| Compound | Space group | Theory | Volume [Å³ per atom] | experiment |
|---|---|---|---|---|
| K4CeSm3S8 | R-3m | r²SCAN+rVV10 | 27.0 | - |
| Tl2Ta2(HP5O16)(PO4)2 | P21/m | DFT (r2SCAN) | 14.3 | volume = 14.17 Å³/atom (diffraction) |
| KC3O4N5 | P21/c | DFT (r2SCAN) | 13.0 | volume = 12.64 Å³/atom (170 K, diffraction) |
| Mg5Cu2Ga5 | C2/m | DFT (r2SCAN) | 17.6 | - |
| dithorium triselenide | Pnma | r²SCAN+rVV10 | 26.1 | - |
| YWO4Br | C2/m | DFT (r2SCAN) | 17.9 | - |
| Hf2FeAg | P4/mmm | DFT (r2SCAN) | 17.8 | - |
| Ti8C4Bi | C2/m | DFT (r2SCAN) | 13.9 | - |